Compound & Space group & System & Theory & Remark & Result & experiment \\
\hline
HfZr$_4$Nb$_2$N$_7$ & C2/m & - & PBE & - & average volume per atom 11.7 Å³/atom & - \\
Zn$_2$SSe & R3m & neutral antisite Se on the S sublattice (site 2 of 2), 32-atom simulation cell, with respect to the elemental phases & r2SCAN & - & energy of formation 0.26 eV & - \\
Na$_2$TaBiO$_6$ & P4/mmm & - & PBEsol & - & calculated VBM–CBM gap 0.00 eV & - \\
dyscrasite (Ag$_3$Sb) & Pmm2 & -0.5% biaxial strain in the (001) plane & PBE+D4 & - & density of states within about 0.4 eV of the Fermi energy 0.280 states/eV per atom & - \\
HfNbS4 & P2/m & sheet, 4 layers & PBEsol & - & E$_{vac}$ − E$_F$ 5.47 eV & - \\
BiVC$_2$ & P6$_3$mc & 2D sheet, 3L & optB86b-vdW & doubtful & E$_{vac}$ − E$_F$ 5.85 eV & - \\
Ir$_3$Rh(100) & I4/mmm & 3.8 Å thick film & PBE & - & E$_{vac}$ − E$_F$ 5.54 eV & - \\
HfTiSi2Ge2 & P2 & - & r2SCAN & - & mean bond length at the Hf site for 10-fold coordination 2.794 angstrom & - \\
Cd$_3$ZnS$_2$Se$_2$(010) & Cm & 8.4 Å thick film & LDA & - & ionization potential (IP) 5.96 eV & - \\
Na(001) & Pm$\bar{3}$n & 14.1 Å thick film & PBE & - & density of states within about 0.2 eV of the Fermi energy 0.503 states/eV per atom & - \\
La$_2$C$_2$IBr & Cm & 2D sheet, 2L & PBE+D4 & doubtful & E$_{vac}$ − E$_F$ 4.93 eV & - \\
GeSi$_5$N$_8$ & I$\bar{4}$ & neutral Si vacancy defect (site 1 of 2), 28-atom simulation cell, with respect to the elemental phases & PBE+D3 & doubtful: it includes the strain energy of another functional's geometry & energy of formation 9.99 eV & - \\
Ba3Au2 & R-3 & neutral Ba vacancy (4-fold site), 30-atom cell & PBEsol & - & avg. 1NN radial relaxation around the defect (+ outward, − inward) 0.312 angstrom; largest displacement magnitude among host-lattice atoms 0.549 angstrom & - \\
ZrTiO4 & Pc & - & r2SCAN & - & lattice constant a 4.976 angstrom; unit-cell parameter b 4.960 angstrom; c lattice constant 5.371 angstrom; calculated density 5.117 g/cm3; mean nearest-neighbor separation 1.918 angstrom; conventional unit cell angle β 96.10 ° & ZrTiO4 (orthorhombic, Pbcn): density 5.15 g/cm³ (theoretical density from unit cell) \\
AlB2N3 & Cm & neutral N vacancy (next to 1 B), 30-atom cell, from the pure elements & MACE-MPA-0 (machine-learned potential) & - & energy of formation 4.28 eV & - \\
Ru$_4$GeSn$_3$ & R3 & - & MACE-MPA-0 (machine-learned potential) & - & average volume per atom 16.7 Å³/atom & - \\
Ge5Si3 & R3m & neutral Si vacancy (site 5 of 6), 48-atom cell & PBEsol & - & avg. 1NN radial relaxation around the defect (+ outward, − inward) -0.464 angstrom; largest displacement magnitude among host-lattice atoms 1.150 angstrom & - \\
CoFe & - & film with its surfaces parallel to the (110) planes, thickness ~8 Å, Al replacing the outermost Fe atoms & PBEsol & - & E$_{vac}$ − E$_F$ 4.79 eV & - \\
Cd3Zn2Se4Te & Cm & (010) surface, 8.6 Å film & PBE & - & specific surface energy 0.24 J/m² & - \\
Au(111) & Fm$\bar{3}$m & 7.1 Å thick film & r2SCAN & doubtful & E$_{vac}$ − E$_F$ 5.27 eV & work function 5.31 eV ((111) face) \\
Sn$_2$CGe(11$\bar{2}$0) & R3m & 5.9 Å thick film & revPBE & doubtful: it includes the strain energy of another functional's geometry & specific surface energy 0.18 J/m² & - \\
InAlGa₂O₆ & Cm & - & PBE0@PBE & - & calculated VBM–CBM gap 4.69 eV & - \\
Pt$_2$Al$_3$ & P$\bar{3}$m1 & -0.8% biaxial strain in the (0001) plane & vdW-DF-cx & - & density of states within about 0.4 eV of the Fermi energy 0.185 states/eV per atom & - \\
LiCdPO$_4$ & C2 & Tl dopant on a Cd site, +1.6% biaxial strain in the (110) plane, 1/5 doping & r2SCAN & - & net spin magnetic moment per cell 1 μB; highest spin moment of any atom 0.308 μB & - \\